First-principles data

Calculations on BiSbSeTe$_{2}$ [R3m, #160] with RPBE+D3 yield a hole mass (harmonic mean over directions) of 0.249 m_e, a shear modulus (Hill average) of 19.19 GPa, a Young's modulus (Hill average) of 47.19 GPa, an elastic constant C11 of 72.63 GPa and an elastic constant C12 of 20.54 GPa. With PBEsol, we obtain for scandium at a substitutional site (11-fold site) in omega-titanium (dopant: Sc, 11.1%) a density of states within about 0.4 eV of the Fermi level of 1.165 states/eV per atom. Calculations on AgMg$_{2}$GaSe$_{4}$ [Pmn2$_{1}$, #31] with PET-MAD-S 1.6 (machine-learned potential) yield a volume of 25.7 Å³/atom. Calculations on silver at the lead position (site 1 of 2) in Pb$_{2}$CdI$_{6}$ [P3m1, #156] (1 out of 8) with LDA yield a calculated widest gap near the Fermi level of 1.931 eV and a calculated gap between filled and empty levels of 0.000 eV. With MACE-MPA-0 (machine-learned potential), we obtain for phosphorus at the selenium position in Tl$_{3}$VSe$_{4}$ [I-43m, #217] (1 out of 16) a substitution energy of 1.85 eV. Calculations on CsCl-type iron rhodium (110) (4.2 Å slab) with PW91 yield a calculated band gap of 0.00 eV. Calculations on Ta$_{4}$NbVC$_{4}$ [C2/m, #12] with PET-OMat-S (machine-learned potential) yield a shear modulus (Hill average) of 133.8 GPa, a Young's modulus (Hill average) of 340.6 GPa and a Poisson's ratio (Hill average) of 0.273. Calculations on Fe$_{2}$CoNi (110) [P4/mmm, #123] (8.1 Å slab) with MACE-MPA-0 (machine-learned potential) yield a surface energy of 2.17 J/m2. Calculations on Fe substituting for Pt in Sr4PtO6 [R-3c] (1 in 4) with PBEsol yield a lattice constant a of 9.663 Å, a lattice constant c of 11.82 Å, a mean distance from the doped site to its 6 nearest neighbours of 1.949 Å and a change in volume per atom of -1.012 %. Calculations on CoNiZr$_{2}$O$_{6}$ [R3, #146] with PBEsol yield an energy of formation of -2.22 eV/atom. With r2SCAN+rVV10, we obtain for Zn substituting for In in beta-InSe [P63/mmc] (1 in 16) a substitution energy of 0.80 eV. With r2SCAN, we obtain for ordered ZnGe$_{0.5}$Si$_{0.5}$N$_{2}$ [P2$_{1}$, #4] a volume of 10.8 Å³/atom. Calculations on germanium at the phosphorus position in ordered AlP$_{0.5}$As$_{0.5}$ [R3m, #160] (biaxially strained by +1.2% in the (0001) plane ({111} in cubic notation), substituted fraction 1/7) with PBE (remark: doubtful: the moment doesn't fit the electron count, so bands are partly filled on this k-mesh) yield a net spin moment of the cell of 0.791 μB and a largest spin moment on one atom of 0.068 μB. Calculations on NiH [Fm-3m] with r2SCAN+rVV10 yield a density of states within about 0.4 eV of the Fermi level of 0.460 states/eV per atom. With GLLB-SC, we obtain for zinc silicon nitride [R3m, #160] a calculated smallest direct gap of 1.886 eV. Calculations on MgGe3O4 [P21/m] with WC yield a mean electron mass of 0.42 m_e. With LAK, we obtain for a neutral Rh-on-Ni antisite in RhNiAs [P4/nmm] (24-atom cell, from the pure elements) (remark: doubtful: it includes the strain energy of another functional's geometry) a defect formation energy of 0.48 eV. With PBEsol, we obtain for the (110) surface of rock-salt SnSe [Fm-3m] (8.4 Å film) an ionization energy of 4.53 eV. Experimentally, SnSe (orthorhombic (GeS-type, Pnma)) has an ionisation energy of 4.92 eV ((100) face, XPS secondary cut-off). With PW91, we obtain for TlGaTeSe [Ima2, #46] (remark: doubtful: the gap is so narrow that the bands may be inverted) a mean electron mass of 0.37 m_e. With PBEsol, we obtain for ordered Ta$_{0.25}$Nb$_{0.75}$N (100) [Imm2, #44] (7.4 Å slab) a mean distance to the nearest neighbour of 2.090 Å, a distance between the film's outermost nuclei of 5.872 Å and a shortest distance between two atoms of 1.991 Å. Calculations on zincblende gallium(III) nitride [F-43m, #216] with PBEsol yield a volume of 11.4 Å³/atom. As measured, GaN (P63mc) has a volume of 11.52 Å³/atom (diffraction). With SevenNet-l3i5+D3(BJ) (machine-learned potential), we obtain for vanadium at the titanium position in ordered Hf$_{0.5}$Ti$_{0.5}$S$_{2}$ [P3m1, #156] (1 out of 4) a substitution energy of 1.75 eV. With PBEsol, we obtain for a neutral missing lanthanum atom in tetragonal lanthanum carbide [I4/mmm, #139] (supercell size: 24 atoms) a density of states within about 0.4 eV of the Fermi level of 0.260 states/eV per atom. Calculations on PtPdNi$_{2}$ (110) [Pmmm, #47] (6.5 Å slab) with LDA yield a density of states within about 0.2 eV of the Fermi level of 1.915 states/eV per atom, a spin polarisation near the Fermi level of -62.56 % and a largest spin moment on one atom of 0.863 μB. With PBEsol, we obtain for Ru$_{2}$N (11-20) [R-3m, #166] (4.1 Å slab) a work function of 5.21 eV. Calculations on NbMnP (010) [Pnma, #62] (7.1 Å slab) with PBEsol yield a density of states within about 0.2 eV of the Fermi level of 0.905 states/eV per atom, a spin polarisation near the Fermi level of -17.67 % and a largest spin moment on one atom of 2.669 μB. Calculations on Mo2Co2NiSi4 [P3m1] with PET-OMat-S (machine-learned potential) yield an energy of formation of -0.16 eV/atom. With r2SCAN, we obtain for potassium bisulfide (110) [P2$_{1}$/m, #11] (9.5 Å slab) an electron affinity of 0.94 eV. With rSCAN, we obtain for YRu$_{2}$Si$_{2}$ [I4/mmm, #139] a density of states within about 0.4 eV of the Fermi level of 0.454 states/eV per atom. Calculations on a 2D sheet of α-germanium(II) sulfide (layer count 1) with LDA (remark: doubtful: it relaxed to a cell whose proportions differ from the given one's by over 8%) yield an ionization energy of 4.61 eV. In the lab, GeS (orthorhombic (GeS-type, Pnma)) shows an ionisation energy of 5.7 eV (photoemission). Calculations on ordered AlP$_{0.75}$As$_{0.25}$ (010) [Cm, #8] (9.8 Å slab) with HSE06@PBE yield a calculated band gap of 1.69 eV. With PBE, we obtain for phosphorus at the sulfur position in thallium bismuth disulfide [R-3m, #166] (biaxial ε$_{∥}$ = +1.5% on (0001), 12.5% P) a lattice constant a of 4.219 Å, a lattice constant c of 21.53 Å, a mean distance from the doped site to its 6 nearest neighbours of 3.007 Å and a change in volume per atom of -2.143 %.